DFT results

DFT-r2SCAN run on MnP-type FeP in Pnma, +2% biaxial strain in the (001) plane (remark: not the ground state) finished: density of states within about 0.2 eV of the Fermi level = 0.311 states/eV per atom, spin polarisation near the Fermi level = -32.22 %, largest spin moment on one atom = 0.574 μB; vs experiment: unstrained FeP (MnP-type orthorhombic, helimagnetic, Pnma): ordered moment 0.37 μB (for Fe, neutron diffraction)
DFT-PBEsol run on monoclinic TiNbWN3 in Pm, monoclinic finished: volume = 10.0 Å³/atom
optB88-vdW run on TaWNi6 in P-6m2 finished: density of states within about 0.2 eV of the Fermi level = 0.588 states/eV per atom
DFT-PBEsol run on monoclinic MnFe4Pt2Ni3 in Pm, monoclinic finished: density of states within about 0.2 eV of the Fermi level = 0.745 states/eV per atom, spin polarisation near the Fermi level = -38.66 %, largest spin moment on one atom = 3.158 μB
DFT-PBEsol run on tetragonal In7AlN8 in P-42m, tetragonal (remark: doubtful: it includes the strain energy of another functional's geometry) finished: formation energy = -0.16 eV/atom
WC run on rhombohedral PbSn in R-3m, rhombohedral, initially R3m finished: energy relative to the P4/mmm structure = -6.14 meV/atom
PET-OMat-S (machine-learned potential) run on CdZnO2 in P3m1, +0.75% uniaxial strain along [0001] finished: volume = 14.7 Å³/atom
DFT-r2SCAN run on orthorhombic tungsten tetraboride in Immm, orthorhombic (remark: without LO-TO splitting) finished: highest zone-center phonon frequency = 863 cm-1
DFT (LDA) run on tetragonal ZrTiN2 in P4/mmm, tetragonal, -0.5% strain applied along the [001] axis finished: density of states within about 0.2 eV of the Fermi level = 0.395 states/eV per atom, mean Fermi velocity = 7.651 10⁵ m/s
DFT-PBE run on delta′-niobium nitride, (11-20) biaxial strain, ε∥ = -3%, ε⊥ = 0 finished: mean distance to the nearest neighbour = 2.155 Å, shortest distance from Nb to its first shell of neighbours = 2.155 Å, longest distance from Nb to its first shell of neighbours = 2.173 Å
DFT-PBE run on orthorhombic Fe3Co2Pd in Cmmm, orthorhombic finished: density of states within about 0.2 eV of the Fermi level = 0.963 states/eV per atom, spin polarisation near the Fermi level = -71.06 %, largest spin moment on one atom = 2.942 μB
DFT-PBE run on trigonal WNb2 in P-3m1, trigonal, +0.5% biaxial strain parallel to (0001) finished: lowest optical phonon at the zone centre (negative if imaginary) = 141.3 cm⁻¹
vdW-DF-cx run on tetragonal TlGaSb2 in P-4m2, tetragonal finished: shear modulus (Hill average) = 17.35 GPa, Young's modulus (Hill average) = 45.29 GPa, elastic constant C11 = 66.14 GPa, elastic constant C12 = 20.77 GPa, elastic constant C13 = 29.85 GPa, elastic constant C33 = 55.87 GPa
DFT-PBEsol run on MgSn5O6, two-dimensional structure finished: lattice constant a = 3.715 Å, lattice constant b = 11.67 Å, mean distance to the nearest neighbour = 2.134 Å, height between the outermost atoms = 2.525 Å
PET-OMAD-S (machine-learned potential) run on SiO2 in P6422 finished: volume = 13.9 Å³/atom; vs experiment: volume 13.23 Å³/atom (diffraction)
SevenNet-l3i5 (machine-learned potential) run on cubic YCu2Er in Fm-3m, cubic, with the lattice vectors of YCu2In finished: bulk modulus = 117 GPa
PET-OMat-S (machine-learned potential) run on hexagonal Hf3Co3Ge2Si in P-62m, hexagonal finished: elastic constant C44 = 113.2 GPa, Poisson's ratio (Hill average) = 0.293, longitudinal speed of sound in a polycrystal = 5.033 km/s, transverse speed of sound in a polycrystal = 2.721 km/s, elastic Debye temperature = 367.2 K
PET-OMAD-S+D3(BJ) (machine-learned potential) run on rhombohedral bismuth selenide finished: volume = 26.6 Å³/atom; vs experiment: volume 28.38 Å³/atom (diffraction)
DFT-PBEsol run on AgCuIn2 in P3m1 finished: lowest optical phonon at the zone centre (negative if imaginary) = 37.89 cm⁻¹
SevenNet-l3i5 (machine-learned potential) run on rock-salt indium nitride in Fm-3m, cubic (remark: without LO-TO splitting) finished: highest zone-center phonon frequency = 263 cm-1; vs experiment: InN (F-43m): highest zone-centre phonon 457 cm⁻¹ (film, Raman scattering)
rVV10 run on maldonite (Au2Bi), at 0.5 GPa finished: density of states within about 0.2 eV of the Fermi level = 0.238 states/eV per atom
DFT-PBE run on trigonal InScO3 in P3m1, trigonal finished: density = 5.647 g/cm³, mean distance to the nearest neighbour = 2.136 Å, lattice constant a = 3.404 Å, lattice constant c = 6.088 Å, mean distance from the In site to its 7 nearest neighbours = 2.334 Å
DFT-r2SCAN run on WC-type tantalum nitride, +2.4% biaxial strain parallel to (0001) finished: calculated band gap = 0.00 eV; vs experiment: unstrained TaN (ε, hexagonal, P-62m): band gap 0 eV (a metal, no gap)
revPBE run on tetragonal Fe2Co3Ni3 in P-4m2, tetragonal, +2.25% biaxial strain parallel to (001) finished: net magnetic moment = 1.50 μB/atom
DFT-PBEsol run on Fe2PtNi in Cmmm finished: density of states within about 0.2 eV of the Fermi level = 0.626 states/eV per atom, mean Fermi velocity = 4.246 10⁵ m/s, spin polarisation near the Fermi level = -39.26 %, largest spin moment on one atom = 2.664 μB
MACE-MPA-0 (machine-learned potential) run on YSbO4 in I41/amd finished: bulk modulus = 117 GPa
PBE+D3(BJ) run on TiSnSe4 in P3m1, on the lattice of TiSnS4 finished: density of states within about 0.2 eV of the Fermi level = 0.257 states/eV per atom
DFT-PBE run on GeZr2SiO8 in Imm2 finished: formation energy = -2.61 eV/atom
MACE-MPA-0 (machine-learned potential) run on Sr2SeSO6 in Pm finished: lowest optical phonon at the zone centre (negative if imaginary) = 42.49 cm⁻¹
DFT-PBE run on monoclinic Mg5HgO6 in C2/m, monoclinic finished: mean distance from the Hg site to its 6 nearest neighbours = 2.356 Å
PET-OMat-S (machine-learned potential) run on orthorhombic MnNi2Cu in Cmmm, orthorhombic, +1% strain applied along the [100] axis (remark: doubtful: it relaxed to a cell whose proportions differ from the given one's by over 8%) finished: energy relative to the unstrained cell = 0.451 meV/atom, uniaxial stress, positive in tension = 1.212 GPa
DFT-PBE run on tetragonal CsLu2CAs in P4mm, tetragonal (remark: doubtful) finished: mean electron effective mass = 0.80 m_e